First-principles data

With hybrid DFT (HSE06), we obtain for tetragonal YNbO4 (I41/amd) a mean electron mass of 0.99 m_e.
With HSE12, we obtain for monoclinic C9H3Br2NO2S (C2/c) a mean electron mass of 5.78 m_e.
With DFT (r2SCAN), we obtain for TaNb2Ni2Al7 (Cm) (at 4 GPa) a longest distance from Ta to its first shell of neighbours of 2.850 Å and a change in volume of -2.569 %.
With vdW-DF2, we obtain for rhombohedral Zn3InBiSe6 (R3) (using the Zn3TlInSe6 cell parameters) a computed smallest direct gap of 1.631 eV.
With optB86b-vdW, we obtain for trigonal Fe6BN2 (P-31m) (at 15 gigapascals) a density of states within about 0.2 eV of the Fermi level of 1.143 states/eV per atom, a spin polarisation near the Fermi level of -46.75 % and a largest spin moment on one atom of 1.375 μB.
With mBEEF, we obtain for orthorhombic TaZr2TiN2 (Amm2) a reflectance at 589 nm of 50.20 %, a refractive index at 589 nm of 3.318, an extinction coefficient at 589 nm of 2.829, a refractive index at 193 nm of 1.905 and an extinction coefficient at 193 nm of 2.115.
Calculations on Ag2PdAl3 (P3m1) with DFT (LDA) (remark: doubtful) yield a density of states within about 0.2 eV of the Fermi level of 0.292 states/eV per atom.
Experiment gives C6H4BrNO3 (P21/c) at ambient pressure a volume of 12.58 Å³/atom (293 K, diffraction). With r²SCAN+D3(BJ), we obtain for monoclinic C6H4BrNO3 (P21/c) (at 3 gigapascals) a volume of 10.1 Å³/atom.
With HSE06+D3(BJ), we obtain for monoclinic NSe (P21/c) a computed band gap of 1.46 eV.
Calculations on orthorhombic Ta5Pb (Cmmm) with HSEsol yield a density of states within about 0.2 eV of the Fermi level of 0.488 states/eV per atom.
Calculations on orthorhombic CrCu3 (Pmmn) (using the CrRh3 cell parameters) with DFT (r2SCAN) yield a density of states within about 0.2 eV of the Fermi level of 0.457 states/eV per atom, a spin polarisation near the Fermi level of 8.51 % and a largest spin moment on one atom of 3.359 μB.
Calculations on tetragonal Lu8AsP3Sb4 (I4/mmm) with hybrid DFT (HSE06) (remark: doubtful: it includes the strain energy of another functional's geometry) yield an energy of formation of -1.38 eV/atom.
Calculations on rhombohedral HgIn4As4Se (R3m) (applied [0001]–[1-100] shear of +2.25%) with DFT (r2SCAN) yield a mean distance to the nearest neighbour of 2.622 Å, a shortest distance from As to its first shell of neighbours of 2.572 Å and a longest distance from As to its first shell of neighbours of 2.657 Å.
Calculations on cassiterite (SnO2) (applied [110]–[001] shear of +2.25%) with rigid-ion Morse (force field) yield an energy relative to the unstrained cell of 2.372 meV/atom and a shear stress of 2.822 GPa.
Calculations on Mn2Ga2Si (P-3m1) (-2% biaxial strain in the (0001) plane) with DFT-PBEsol yield a net moment of 0.67 μB/atom.
In experiments on unstrained W (Im-3m), the volume is 15.85 Å³/atom (298 K, diffraction). With SCAN+rVV10, we obtain for bcc W (-2.25% [111] uniaxial strain) a volume of 15.5 Å³/atom.
Calculations on orthorhombic GaAl3P4 (Amm2) with GFN1-xTB (tight binding) yield a volume of 21.7 Å³/atom.
Calculations on tetragonal SrLaGaO4 (I4mm) with GW (G₀W₀@r²SCAN) yield a computed smallest direct gap of 5.337 eV.
With PBEsol+D3, we obtain for AuS2Cl (C2221) (+0.5% uniaxial strain along [100]) a hole mass (harmonic mean over directions) of 1.570 m_e.
Calculations on tetragonal Nb2WAl (P4/mmm) with DFT-PBEsol yield a volume of 16.6 Å³/atom.
Calculations on W2CrMn (Fm-3m) with DFT-PBEsol yield a bulk modulus of 309 GPa.
With mBEEF, we obtain for hexagonal Cu5Si (P-62m) a density of states within about 0.2 eV of the Fermi level of 0.296 states/eV per atom.
In the lab, NiS2 (Pa-3) shows a formation enthalpy of -124.9 kJ/mol (298 K). With vdW-DF-cx, we obtain for trigonal NiS2 (P-3m1) an energy of formation of -0.59 eV/atom.
With vdW-DF2, we obtain for orthorhombic Mn4FeNi3 (Pmmm) a density of states within about 0.2 eV of the Fermi level of 1.070 states/eV per atom, a spin polarisation near the Fermi level of -4.83 % and a largest spin moment on one atom of 3.291 μB.
Calculations on orthorhombic Sc4SiSe2S (Cmmm) with DFT (r2SCAN) yield a volume of 19.8 Å³/atom.
Calculations on rhombohedral NbTaCr2C4 (R-3m) with PET-OMat-S (machine-learned potential) yield a shear modulus (Hill average) of 144.0 GPa, a Young's modulus (Hill average) of 357.9 GPa, an elastic constant C11 of 424.5 GPa, an elastic constant C12 of 142.7 GPa, an elastic constant C13 of 144.2 GPa and an elastic constant C33 of 380.5 GPa.
Calculations on orthorhombic SrPtAs2 (Cmcm) with DFT (r2SCAN) (remark: doubtful: it includes the strain energy of another functional's geometry) yield an energy of formation of -0.93 eV/atom.
Calculations on a sheet of Sn2SeTe (+1% biaxial strain in its plane) with DFT (LDA) yield a mean electron mass of 0.17 m_e.
Calculations on trigonal Zr2VSSe5 (P3m1) with r²SCAN+D3(BJ) yield a net moment of 0.12 μB/atom.
With HSE12, we obtain for rhombohedral La2CoAlO6 (R-3) a computed smallest direct gap of 4.832 eV.
With DFT (r2SCAN), we obtain for hexagonal IrGe (P63mc) a density of 10.63 g/cm³, a mean distance to the nearest neighbour of 2.375 Å, a lattice constant a of 3.874 Å, a lattice constant c of 6.365 Å and a shortest distance from Ir to another atom of 2.375 Å.
Calculations on tetragonal Cu3GeTe4 (I-42m) with DFT (r2SCAN) yield a density of states within about 0.2 eV of the Fermi level of 0.440 states/eV per atom.